{"compound": "rhombohedral NaSrP", "space_group": "R-3m", "method": "PET-OMat-S (machine-learned potential)", "atomic volume [Å3/atom]": 30}
{"compound": "LaYO3", "space_group": "P-6m2", "method": "LDA", "atomic volume [Å3/atom]": 20}
{"compound": "orthorhombic WAu5", "space_group": "Cmmm", "method": "LDA", "atomic volume [Å3/atom]": 16}
{"compound": "orthorhombic RbSnH", "space_group": "Ama2", "method": "HSE06", "atomic volume [Å3/atom]": 31}
{"compound": "BaCuYSe3", "space_group": "P21/m", "method": "PBEsol", "atomic volume [Å3/atom]": 26}
{"compound": "Ti3TaNb2W3Al3", "space_group": "Imm2", "system": "+1% biaxial strain in the (001) plane", "method": "PET-OMat-S+D3(BJ) (machine-learned potential)", "atomic volume [Å3/atom]": 16}
{"compound": "trigonal Pt3Se4Te2", "space_group": "P3m1", "system": "at a pressure of 1 GPa", "method": "r²SCAN+D3(BJ)", "atomic volume [Å3/atom]": 21}
{"compound": "Cs2MoOF5", "space_group": "I4mm", "method": "PBEsol", "atomic volume [Å3/atom]": 21}
{"compound": "tetragonal Ca3Zn2Ga", "space_group": "P4/mmm", "system": "(100)-plane biaxial strain: +1%", "method": "PBEsol", "atomic volume [Å3/atom]": 24}
{"compound": "rhombohedral In2SiS", "space_group": "R-3m", "method": "r2SCAN", "atomic volume [Å3/atom]": 22}
{"compound": "SiC", "space_group": "P42/mnm", "method": "PBEsol", "atomic volume [Å3/atom]": 11, "experiment": "SiC (24-layer polytype, R3m): volume = 10.37 Å³/atom (diffraction)"}
{"compound": "rhombohedral Sc2LiCuO4", "space_group": "R-3m", "system": "1/1 SL", "method": "PBEsol", "atomic volume [Å3/atom]": 13}
{"compound": "trigonal ZrWS3Se", "space_group": "P3m1", "method": "SCAN+rVV10", "atomic volume [Å3/atom]": 21}
{"compound": "tetragonal YCu3P", "space_group": "I4mm", "method": "HSE06", "atomic volume [Å3/atom]": 16}
{"compound": "tetragonal ordered MgTe0.5Se0.5", "space_group": "P4/mmm", "system": "1/1 SL", "method": "MS-PBEl", "atomic volume [Å3/atom]": 24}
{"compound": "rhombohedral PbTiO3", "space_group": "R3m", "method": "rMS-RPBEl", "atomic volume [Å3/atom]": 13, "experiment": "PbTiO3 (P4mm): volume = 12.67 Å³/atom (158 K, diffraction)"}